At the DFT (PBE) level, LaZn$_{2}$B [P6$_{2}$22] (cell parameters taken from LaPt$_{2}$B) shows an average distance from each atom to its closest neighbor of 2.357 angstrom and an average of the 2 shortest interatomic distances from the Zn site of 2.114 angstrom. According to DFT (PBEsol), NbFeCoSi [F-43m] (-1.5% uniaxial strain along [110]) has a density of states within about 0.2 eV of the Fermi energy of 0.320 states/eV per atom, a Fermi velocity averaged over the Fermi surface of 2.566 10⁵ m/s, a spin polarisation of the electronic states near the Fermi level of 82.67 %, a max. atomic spin moment m$_{s}$ of 1.087 μ_B, an energy difference ΔE with respect to the unstrained lattice of 2.028 meV atom⁻¹ and an axial stress under uniaxial loading (tensile positive) of -3.395 GPa. At the DFT (PBEsol) level, rutile CrO$_{2}$ [P4$_{2}$/mnm] (biaxially strained by -2.4% in the (110) plane) shows a volume per atom of 9.0 Å³/atom. Experiment gives unstrained CrO2 (P42/mnm) a volume of 9.50 Å³/atom (diffraction). According to MACE-MPA-0 (machine-learned potential), GaP (biaxially strained by -1.2% in the (001) plane) has an energy difference ΔE with respect to the unstrained lattice of 2.280 meV atom⁻¹ and an average in-plane stress (tensile positive) of -1.465 GPa. According to DFT (r2SCAN), TiSiO$_{4}$ [Cmmm] (biaxially strained by +0.5% in the (001) plane) has a volume per atom of 9.2 Å³/atom. At the DFT (PBEsol) level, AlB2-type ErSi$_{2}$ (-3% biaxial strain parallel to (0001), zero out-of-plane strain) shows a max. atomic spin moment m$_{s}$ of 2.347 μ_B and an average in-plane stress (tensile positive) of -8.774 GPa. At the SevenNet-l3i5 (machine-learned potential) level, In2PSb [P3m1] (+0.5% uniaxial strain along [0001]) shows a volume per atom of 31.7 Å³/atom. At the HSE06@PBE level, beta-LiGaO$_{2}$ (-1.5% [010] uniaxial strain, lateral dimensions fixed) shows a calculated smallest direct gap of 5.083 eV. Experiment gives unstrained LiGaO2 (Pna21) a band gap of 5.6 eV (powder, optical band gap). According to HSE06@PBE, ZrO2 [P42/nmc] has a calculated VBM–CBM gap of 6.09 eV. Experiment gives it a band gap of 5.8 eV (tetragonal). At the SevenNet-l3i5+D3(BJ) (machine-learned potential) level, InGa$_{3}$Se$_{3}$S [P3m1] shows a polycrystalline shear modulus in the Voigt-Reuss-Hill approximation of 12.16 GPa, a polycrystalline Young's modulus (Hill) of 32.23 GPa, a c$_{11}$ of 73.79 GPa, a c$_{12}$ of 34.33 GPa, a c$_{13}$ of 10.81 GPa and a c$_{33}$ of 40.03 GPa. According to MACE-MPA-0 (machine-learned potential), Bi$_{3}$TiAl$_{2}$O$_{9}$ [P4/mmm] has a volume per atom of 11.5 Å³/atom. According to GFN1-xTB (tight binding), α-Si$_{3}$N$_{4}$ (biaxially strained by -1.6% in the (10$\bar{1}$0) plane) has an energy difference ΔE with respect to the unstrained lattice of 6.473 meV atom⁻¹ and an average in-plane stress (tensile positive) of -5.735 GPa. According to DFT (PBE), SrPbTi$_{2}$O$_{6}$ [P4/mmm] (-2% [001] uniaxial strain) has a volume per atom of 12.2 Å³/atom. At the DFT (PBEsol) level, wurtzite ZnS [P63mc] (-0.8% biaxial strain in the (0001) plane) shows a lattice parameter a of 3.753 angstrom, a c-axis lattice parameter of 6.244 angstrom, a crystallographic density D$_{x}$ of 4.249 g/cm^3, an average distance from each atom to its closest neighbor of 2.311 angstrom, a distance from sulfur to the closest atom in its first coordination shell of 2.311 angstrom and a maximum first-shell S–neighbour separation r$_{max}$ of 2.320 angstrom. As measured, unstrained ZnS (hexagonal, P63mc) has a = 3.822, c = 6.259 Å. As measured, unstrained ZnS (wurtzite 2H, P63mc) has a density of 4.09 g/cm³ (X-ray density). At the DFT (PBEsol) level, PdInSi [I4mm] shows a formation energy per atom of -0.17 eV per atom. At the hybrid DFT (HSE06) level, a 2D slab of ScSb$_{3}$Se$_{2}$Te$_{4}$ shows a calculated VBM–CBM gap of 1.24 eV.